compound & symmetry & system & functional & remark & result & experiment \\
\hline
orthorhombic PtSi & Pnma & Cu substituting for Pt, 1 in 16 & vdW-DF2 & - & density of states within about 0.4 eV of the Fermi level 0.262 states/eV per atom & - \\
RuRh2Pd & P4/mmm & - & LDA (VWN) & - & density of states within about 0.2 eV of the Fermi level 1.160 states/eV per atom; mean Fermi velocity 4.334 10⁵ m/s & - \\
AlCaPt & Pbcm & - & DFT-r2SCAN & - & density of states within about 0.4 eV of the Fermi level 0.438 states/eV per atom & - \\
As$_{4}$CaCo$_{4}$La & P4/mmm & - & DFT-r2SCAN & doubtful & volume 16.8 Å³/atom & - \\
NbCoTe2 & P3m1 & neutral Co-on-Nb antisite, 36-atom cell & DD-RSH-CAM & doubtful: the run may have ended in a false, metastable or unconverged electronic or spin state & calculated widest gap near the Fermi level 0.228 eV; net spin moment of the cell 4 μB; largest spin moment on one atom 2.105 μB & - \\
O$_{5}$Sc$_{2}$Zn$_{2}$ & P$\bar{3}$m1 & - & rigid-ion Morse (force field) & - & volume 11.5 Å³/atom & - \\
As$_{5}$Sc$_{6}$Te & C2/m & Te$_\text{Sc}^{0}$ (site 2 of 2), vs. pure elements, 36 atoms/cell & PET-OMat-S (machine-learned potential) & - & formation energy 5.02 eV & - \\
La6RuTe5 & C2/m & - & PET-OMat-S (machine-learned potential) & without LO-TO splitting & highest zone-center phonon 141 cm-1 & - \\
CrF$_{6}$GaIn & C2 & v$_\text{F}^{0}$ (site 3 of 3), 27-atom supercell & DFT-r2SCAN & - & net spin moment of the cell 11 μB; largest spin moment on one atom 3.304 μB & - \\
ReTe2 & P-1 & sheet, 1 layer & HSE06+D3 & - & electron effective mass 1.21 m_e & - \\
W2O3IBr3 & Cm & - & DFT (LDA) & doubtful: it includes the strain energy of another functional's geometry & energy of mixing from W2O3I4 and W2O3Br4 in the C2/m structure -8.707 meV/atom & - \\
Ca$_{2}$RaSb$_{2}$ & P$\bar{3}$m1 & Sn$_\text{Sb}$, on 1 of 12 sublattice sites & TASK & - & net spin moment of the cell 1 μB; largest spin moment on one atom 0.299 μB & - \\
Ir$_{2}$MnTe$_{6}$ & C2/m & (010) slab, film thickness 7.9 Å & DFT-HSE06 & - & work function 4.99 eV & - \\
ordered Ta$_{2}$Ge$_{0.5}$Si$_{0.5}$ & P4/mcc & (101) slab, film thickness 5.9 Å & DFT-HSE06 & doubtful: it includes the strain energy of another functional's geometry & surface energy 2.63 J/m2 & - \\
NZr$_{4}$ & Cmce & - & PET-OMat-S (machine-learned potential) & - & lowest optical phonon at the zone centre (negative if imaginary) 72.63 cm⁻¹ & - \\
ordered CdS$_{0.75}$Se$_{0.25}$ & P3m1 & v$_\text{Cd}^{0}$ (site 2 of 4), vs. pure elements, 32 atoms/cell & MACE-MPA-0 (machine-learned potential) & - & formation energy 2.52 eV & - \\
Al$_{5}$N$_{6}$Sc & P31m & v$_\text{Al}^{0}$ (site 1 of 2), vs. pure elements, 36 atoms/cell & DFT-HSE06 & - & formation energy 9.52 eV & - \\
Sc4SiTe3 & I4/mmm & (100) surface, 8.5 Å film & GAM & doubtful: it includes the strain energy of another functional's geometry & surface energy 0.24 J/m2 & - \\
Ca$_{3}$MoO$_{6}$ & R$\bar{3}$ & P$_\text{O}$ (site 1 of 2), on 1 of 24 sublattice sites & DD-r²SCANH & - & calculated widest gap near the Fermi level 2.771 eV; calculated gap between filled and empty levels 2.771 eV; net spin moment of the cell 1 μB; largest spin moment on one atom 0.525 μB & - \\
Ga2AlAs3 & Cc & (010) surface, 10.4 Å film & DFT-PBEsol & - & calculated smallest direct gap 1.240 eV & - \\
Ag$_{4}$Sr & I4/mmm & - & HISS & - & density of states within about 0.4 eV of the Fermi level 0.296 states/eV per atom & - \\
Pt2SSe3 & - & sheet & BEEF-vdW & doubtful & ionization potential 6.20 eV & - \\
CaFAt & P4/nmm & - & r²SCAN+D3(BJ) & - & electron effective mass 0.26 m_e & - \\
As$_{4}$B$_{5}$Ga$_{3}$N$_{4}$ & Cm & Ga$_\text{As}^{0}$ (site 3 of 4), 32-atom supercell & rev-vdW-DF2 & - & density of states within about 0.4 eV of the Fermi level 0.097 states/eV per atom & - \\
CNbV & C2/m & neutral vanadium-on-niobium antisite defect, 36-atom supercell & DFT-PBEsol & - & density of states within about 0.4 eV of the Fermi level 0.626 states/eV per atom & - \\
ordered Cd$_{0.2}$Hg$_{0.8}$S$_{0.8}$Te$_{0.2}$ & I$\bar{4}$m2 & - & Stillinger-Weber (force field) & - & volume 26.6 Å³/atom & - \\
Cl$_{6}$Fr$_{2}$InSc & Fm$\bar{3}$m & Fr$_\text{i}^{0}$, 30-atom supercell & DD-r²SCANH & - & calculated widest gap near the Fermi level 3.135 eV; calculated gap between filled and empty levels 0.000 eV & - \\
MgS$_{2}$ & R$\bar{3}$m & (11$\bar{2}$0) slab, film thickness 3.9 Å & DFT (LDA) & - & ionization potential 5.75 eV & - \\
scheelite-type LuVO4 & I41/a & Au substituting for V, 25% Au & DD-r²SCANH & - & calculated widest gap near the Fermi level 3.266 eV; calculated gap between filled and empty levels 3.266 eV & LuVO4 (I41/amd): optical gap = 3.76 eV (at an unstated temperature, by optical absorption, on a single crystal) \\
CoH$_{6}$K$_{2}$Mg & P$\bar{3}$m1 & (11$\bar{2}$0) slab, film thickness 11.5 Å & SG4 & - & density of states within about 0.2 eV of the Fermi level 0.305 states/eV per atom & - \\
CoRh & P$\bar{3}$m1 & - & DFT (LDA) & doubtful: it includes the strain energy of another functional's geometry & formation energy 0.10 eV/atom & - \\
Lu2ZrO5 & Cmcm & - & rev-vdW-DF2 & - & calculated band gap 3.99 eV & - \\